Pb3SnS4 (Pmn2_1), neutral V_S (site 1 of 3), 32-atom cell, from the pure elements by vdW-DF-cx (remark: doubtful: it includes the strain energy of another functional's geometry) → defect formation enthalpy ΔHf 2.48 eV
Ta3V3FeIr (R3) by DFT (PBEsol) → average DOS within approximately ±0.4 eV of the Fermi level 0.776 states/eV per atom, Voigt–Reuss–Hill shear modulus 115.6 GPa, Hill Young's modulus EH 299.3 GPa, frequency of the highest optical mode at Γ in the computed cell 355.1 1/cm, energy relative to the composition-weighted average of V6FeIr and Ta6FeIr in their Pm-3 forms 27.45 meV atom⁻¹, Poisson's ratio (Voigt–Reuss–Hill average) 0.295
Y3RuIn3Ge2 (P-62m), (10-10) surface, 12.5 Å film by PET-OMAD-S (machine-learned potential) → surface energy 1.10 J/m2
Mg3Te2Se (Immm) by vdW-DF-cx (remark: doubtful: it includes the strain energy of another functional's geometry) → energy relative to the composition-weighted average of MgSe and MgTe in their Fm-3m forms 21.97 meV atom⁻¹
ZrRhZnIn(110) (F-43m), 6.9 Å film by DFT (r2SCAN) → average DOS within approximately ±0.2 eV of the Fermi level 0.675 states/eV per atom
CdZnSe2 (Pmn2_1) by HSE12s → calculated bandgap 2.02 eV [observed: CdZnSe2 (alloy, F-43m): band gap 2.1 eV (experimental value quoted from Adachi's 2009 compilation)]
NbW4(110) (C2/m), 12.7 Å film by DFT-LDA → WF 4.72 eV
Sr4Pt2Cd6Al5Ga3 (Fmm2) by DFT (PBEsol) → heat of formation -0.37 eV/atom
Ta2RuNiSi2 (R3m), neutral V_Ru, 24-atom cell by DFT-LDA → calculated largest energy gap near the Fermi level 0.372 eV, calculated ε(lowest unoccupied) − ε(highest occupied) 0.000 eV
BaV3O8 (P21/m), F substituting for O (site 3 of 6), 1 in 32 by DFT-LDA (remark: doubtful: it includes the strain energy of another functional's geometry) → energy of substitution 0.82 eV
Sb2SeTe2 (P2/m) by HSE06+D3 → volume per atom 30.5 Å³ per atom [observed: Sb2SeTe2 (R-3m): volume 30.32 Å³/atom (302 K, diffraction)]
FeCu8(001) (I4/mmm), 5.3 Å film by EAM (force field) (remark: not the ground state) → surface energy 1.55 J/m2
LuHOSe(100) (P2_1/m), 5.1 Å film by optPBE-vdW → EA 3.15 eV
Mg3Pb4Se7(110) (C2/m), 8.0 Å film by DFT (r2SCAN) → calculated min. direct gap 2.191 eV
Be2Hg2STe3 (Pmm2) by DFT (PBEsol) → calculated largest energy gap near the Fermi level 0.235 eV, calculated ε(lowest unoccupied) − ε(highest occupied) 0.235 eV
TiTaSb (I4/mmm) by DFT (PBEsol) → lowest zone-center optical phonon frequency (negative if imaginary) 95.57 1/cm
PtNi3GeSi3 (R3), neutral V_Pt, 32-atom cell, from the pure elements by vdW-DF-cx (remark: doubtful: it includes the strain energy of another functional's geometry) → defect formation enthalpy ΔHf 0.90 eV
Sr8Ca (I4/mmm), (101) surface, 10.6 Å film by hybrid DFT (HSE06) → WF 2.46 eV
GeSi4C2 (Cm), As_Si (site 5 of 8), 1 in 24 by DFT (r2SCAN) → cell parameter a 5.872 Å, b 3.390 Å, c 20.38 Å, ⟨d⟩ from the doped site to its 4 NNs 2.313 Å, ΔV_atom/V_atom 0.373 %
Pd5SnGe (P4/mmm), neutral V_Sn, 28-atom cell by BEEF-vdW → average DOS within approximately ±0.4 eV of the Fermi level 0.388 states/eV per atom
Cu4Al(110) (I4/m), 12.2 Å film by DFT (r2SCAN) → mean nearest-neighbour distance 2.497 Å, slab thickness d between the centres of the outermost atoms 11.07 Å, minimum interatomic distance 2.458 Å
ZrMoN2 (P31m) by HISS → calculated bandgap 0.41 eV
VSnPtS6 (Cm), two-dimensional crystal, 2 layers by HSE06+D3(BJ) (remark: doubtful) → ionisation energy 6.50 eV
MAX-phase Ti2GaC, Ta_Ti, 1 in 16 by SevenNet-0 (machine-learned potential) → energy of substitution 0.30 eV